First-principles data

| Crystal | Symmetry | Case | Functional | Remark | Mean atomic volume [Å³/atom] | experimental value |
|---|---|---|---|---|---|---|
| hexagonal MnFe | P-6m2 | P-6m2 atomic arrangement with 56% mixed pairs | MEAM (force field) | - | 12 | - |
| hexagonal Co3Pt | P-6m2 | - | PET-OMat-S (machine-learned potential) | - | 12 | - |
| trigonal CsKNaAs | P-3m1 | - | PBEsol | - | 35 | - |
| monoclinic Sc2Fe2CSn2 | C2/m | spin-unpolarized | PBEsol | - | 16 | - |
| cubic Kr | Im-3m | - | r2SCAN+D3(BJ) | doubtful: two programs disagree under rVV10 | 47 | - |
| tetragonal Ba2Ag4In3Ga | P-4m2 | -1% [110] uniaxial strain | r²SCAN | - | 26 | - |
| orthorhombic NiSeO3 | Pnma | under biaxial strain of -3% in the (001) plane | HSE06 | not the ground state | 11 | - |
| C15 ZrCo2 | - | - | HSE12 | - | 13 | volume 13.89 Å³/atom (diffraction) |
| monoclinic Fe2Pd5 | C2/c | - | MACE-MPA-0 (machine-learned potential) | - | 15 | - |
| orthorhombic ZrCoNiZn | F222 | under biaxial strain of -1.5% in the (110) plane | r²SCAN | - | 13 | - |
| Fe7Pd2 | P-3m1 | - | LDA | - | 12 | - |
| CoSi | C2/m | - | r²SCAN | - | 12 | - |
| orthorhombic YAg4Ga | Cmmm | - | PET-OMat-S (machine-learned potential) | - | 20 | - |
| cubic YAgCuCd | F-43m | - | optPBE-vdW | - | 20 | - |
| orthorhombic GaB3N4 | Imm2 | at 6 GPa | rev-vdW-DF2 | - | 9 | - |
| rhombohedral MgHg4S2Se3 | R3m | - | r²SCAN | - | 27 | - |